{"compound": "R-Nb2O5", "system": "+2% uniaxial strain along [100]", "lab value": "unstrained Nb2O5 (orthorhombic, Pbam): band gap = 3.5 eV", "method": "GW (G0W0 from PBE)", "computed band gap [eV]": 3.53}
{"compound": "Mg3Sb2", "space_group": "P-3m1", "system": "-1% biaxial strain in the (10-10) plane", "method": "GGA-PBEsol", "lowest optical phonon at the zone centre (negative if imaginary) [cm⁻¹]": 75.67}
{"compound": "NaCr4F13", "space_group": "I-4", "method": "r²SCAN", "largest spin moment on one atom [μB]": 2.850}
{"compound": "HfSiC2", "space_group": "P63mc", "method": "PET-MAD-S 1.6 (machine-learned potential)", "remark": "without LO-TO splitting", "highest zone-center phonon frequency [cm-1]": 892}
{"compound": "TiSi2O6", "space_group": "C2", "system": "-0.8% biaxial strain in the (001) plane", "method": "PET-MAD-S 1.6+D3(BJ) (machine-learned potential)", "volume [Å³/atom]": 13.7}
{"compound": "La2NiTiO6", "space_group": "P4/mmm", "system": "at 6 GPa", "lab value": "La2NiTiO6 (P21/c) at ambient pressure: ordered moment = 2.05 μB (for Ni, 1.5 K, neutron powder diffraction)", "method": "GGA-PBEsol", "remark": "doubtful", "largest spin moment on one atom [μB]": 0.206}
{"compound": "SrCuOS", "space_group": "Pmmm", "method": "GGA-PBE", "remark": "doubtful", "density of states within about 0.2 eV of the Fermi level [states/eV per atom]": 0.313}
{"compound": "Pt7NiGeSi7", "space_group": "Pm", "system": "-1.2% uniaxial strain along [010]", "method": "GGA-PBE", "lattice constant a [Å]": 8.254, "lattice constant b [Å]": 3.562, "lattice constant c [Å]": 8.256, "density [g/cm³]": 11.61, "mean distance to the nearest neighbour [Å]": 2.413, "shortest distance from Si to its first shell of neighbours [Å]": 2.367}
{"compound": "AuGaI4", "space_group": "C2/m", "system": "at 3 GPa", "method": "PBE+D3", "volume [Å³/atom]": 31.5}
{"compound": "Bi5SbSe6", "space_group": "P3m1", "method": "PBE+D3(BJ)", "formation energy [eV/atom]": -0.33}
{"compound": "In2NAs", "space_group": "R3m", "system": "-0.8% biaxial strain in the (0001) plane", "method": "MACE-MPA-0 (machine-learned potential)", "volume [Å³/atom]": 22.1}
{"compound": "HfSnO4", "space_group": "Pmma", "system": "-4.5% biaxial strain in the (100) plane, other dimensions held", "method": "r²SCAN", "mean electron effective mass [m_e]": 0.69}
{"compound": "SiZrO4", "space_group": "I-4m2", "system": "-3.6% biaxial strain in the (001) plane", "lab value": "unstrained SiZrO4 (I41/amd): volume = 10.95 Å³/atom (diffraction)", "method": "rigid-ion Morse (force field)", "remark": "doubtful: it relaxed to a cell whose proportions differ from the given one's by over 8%", "volume [Å³/atom]": 11.4}
{"compound": "InTe", "space_group": "F-43m", "lab value": "InTe (I4/mcm): formation enthalpy = -17.2 kcal/mol (298 K)", "method": "GGA-PBEsol", "formation energy [eV/atom]": -0.02}
{"compound": "TaNbS2Se2", "system": "sheet", "method": "HSE", "remark": "doubtful: this k-mesh is coarse for a metal", "work function [eV]": 4.98}
{"compound": "CeTi2Ge2Sb", "space_group": "P4mm", "method": "GGA-PBE", "lattice constant a [Å]": 4.066, "lattice constant c [Å]": 7.870, "density [g/cm³]": 6.416, "mean distance to the nearest neighbour [Å]": 2.804}
{"compound": "MgPb", "space_group": "P4/mmm", "system": "+1.2% biaxial strain in the (001) plane", "method": "r2SCAN+D3(BJ)", "remark": "doubtful: it relaxed to a cell whose proportions differ from the given one's by over 8%", "density of states within about 0.2 eV of the Fermi level [states/eV per atom]": 0.403, "mean Fermi velocity [10⁵ m/s]": 13.14, "energy relative to the unstrained cell [meV/atom]": 2.284, "mean in-plane stress, positive in tension [GPa]": 0.656}
{"compound": "Ti4Si3Ge", "space_group": "P2/m", "method": "PET-OMat-S (machine-learned potential)", "bulk modulus [GPa]": 122}
{"compound": "SrMn2Si2O7", "space_group": "Cmcm", "method": "r²SCAN", "net magnetic moment [μB/atom]": 0.00}
{"compound": "Ga4NAs3", "space_group": "I-42m", "method": "GGA-PBE", "volume [Å³/atom]": 20.1}
{"compound": "SrMg", "space_group": "Pm-3m", "method": "PET-MAD-S 1.6 (machine-learned potential)", "volume [Å³/atom]": 37.5}
{"compound": "Sn2Pt2S7Se", "space_group": "Cm", "method": "GGA-PBEsol", "mean electron effective mass [m_e]": 0.43}
{"compound": "Ru2NiAl3", "space_group": "Cmmm", "system": "+1.5% biaxial strain in the (001) plane", "method": "SevenNet-l3i5 (machine-learned potential)", "energy relative to the unstrained cell [meV/atom]": 5.035, "mean in-plane stress, positive in tension [GPa]": 4.002}
{"compound": "Ba2TiMoO6", "space_group": "P4/mmm", "method": "GGA-PBE", "volume [Å³/atom]": 13.4}